Within HSEsol, monoclinic Ga3Al5PAs7 (Pm) (-1.6% axial strain in the [001] direction) is found to have a calculated min. direct gap of 1.744 eV.
tetragonal AgScSe2 (P4_2/m) was studied in r²SCAN, where its harmonic average of the effective mass of holes over crystal directions equals 1.261 m0, its shear modulus (VRH average) equals 3.86 GPa, its VRH-averaged elastic modulus E equals 10.49 GPa, its elastic modulus C11 equals 19.56 GPa and its elastic modulus C12 equals 9.33 GPa.
Within r²SCAN, Nb2TaMo (Fm-3m) is found to have an electronic DOS in a window of about ±0.2 eV centered on the Fermi energy of 1.056 states/eV per atom and a mean Fermi velocity ⟨vF⟩ of 6.112 10⁵ m/s.
tetragonal Ti4NiRh (P4/mmm) was studied in HSE, where its calculated energy band gap equals 0.0 eV.
tetragonal HfTe (P4/nmm) (+1.2% biaxial strain parallel to (001)) was studied in rVV10, where its electronic DOS in a window of about ±0.2 eV centered on the Fermi energy equals 0.692 states/eV per atom, its mean Fermi velocity ⟨vF⟩ equals 3.001 10⁵ m/s, its total energy per atom referenced to zero strain equals 4.370 meV atom⁻¹ and its ⟨σ∥⟩ (tension positive) equals 2.274 GPa.
Within GLLB-SC, triclinic C4H5N3O2 (P1) (under 6 GPa) is found to have an electron effective mass of 2.34 m0.
hexagonal Nb4RuAlC2 (P-6m2) was studied in GGA-PBEsol, where its formation energy equals -0.5 eV/atom.
Within HSE, monoclinic Tl4C2Te5Se (C2) is found to have a calculated min. direct gap of 1.340 eV and a harmonic average of the effective mass of holes over crystal directions of 0.672 m0.
Within r²SCAN, tetragonal Na2ZnSnSe4 (I-42m) (I-42m configuration, 100% heteroatomic pairs) is found to have a mean atomic volume of 24 Å3/atom.
Within HSE, rhombohedral MoAgCl6 (R-3) (remark: doubtful: the run may have ended in a false, metastable or unconverged electronic or spin state) is found to have a calculated energy band gap of 0.0 eV.
Within WC, trigonal Li2HfF6 (P-31m) is found to have a bulk elastic modulus of 62 GPa.
Ti2Sn (P63/mmc) (-3% uniaxial strain along [11-20]) was studied in rMS-RPBEl, where its electronic DOS in a window of about ±0.2 eV centered on the Fermi energy equals 0.567 states/eV per atom.
cubic TiIrCuIn (F-43m) was studied in SCAN (remark: doubtful: it includes the strain energy of another functional's geometry), where its formation energy equals -0.5 eV/atom.
Mo3Au5 (Pmm2) (on the lattice of Mo3Pd5) was studied in HSE, where its calculated energy band gap equals 0.0 eV.
Within PBEsol+SOC, tetragonal EuAgTeF (P4/nmm) is found to have a magnetic moment per atom of 1.7 μB/atom.
Within LMBJ, β-SnS (Cmcm) is found to have a harmonic average of the effective mass of holes over crystal directions of 0.165 m0. As measured, SnS (orthorhombic, Pnma) has a hole mass of 0.95 m_e (density-of-states).
Within BEEF-vdW, cubic VCrFe4 (F-43m) (remark: doubtful) is found to have a magnetic moment per atom of 1.5 μB/atom.
rhombohedral Pb2CaB6O12 (R-3) was studied in r2SCAN+rVV10, where its calculated min. direct gap equals 4.835 eV.
trigonal SrMnWO6 (P312) was studied in ωB97X, where its magnetic moment per atom equals 0.3 μB/atom.
orthorhombic N (Immm) (under 3 GPa) was studied in MS0, where its calculated min. direct gap equals 8.017 eV. Measurements on N2 (Pa-3) find an optical gap of 8.5 eV (film, 6 K, VUV absorption).
trigonal CsKPb2As2 (P3m1) was studied in r²SCAN, where its formation energy equals -0.5 eV/atom.
tetragonal Pb2MoO5 (I4mm) was studied in HSE, where its volumetric mass density equals 6.276 g/cc, its average nearest-neighbor distance ⟨dNN⟩ equals 1.965 Å, its cell parameter a equals 5.820 Å, its c lattice constant equals 9.223 Å and its average Pb-site bond length (4 nearest neighbors) equals 2.369 Å. In experiments on Pb2MoO5 (C2/m), the density is 7.1 g/cm³ (single crystal).
hexagonal ZrN (P-62m) (using the ZrO cell parameters) was studied in GGA-PBEsol, where its elastic modulus C33 equals 456.2 GPa, its elastic modulus C44 equals 127.6 GPa, its Poisson's ratio νH in the Hill approximation equals 0.329, its longitudinal sound velocity vl (polycrystalline) equals 7.147 km/s, its S-wave velocity of the polycrystalline material equals 3.611 km/s and its ΘD (elastic) equals 517.9 K. Experiment gives unstrained ZrN (Fm-3m) a Poisson's ratio of 0.25 and a Debye temperature of 515 K (calorimetric).
monoclinic TaSi2 (C2/m) (uniaxial ε_[001] = -3%, ε⊥ = 0) was studied in DFT-LDA, where its electronic DOS in a window of about ±0.2 eV centered on the Fermi energy equals 0.570 states/eV per atom.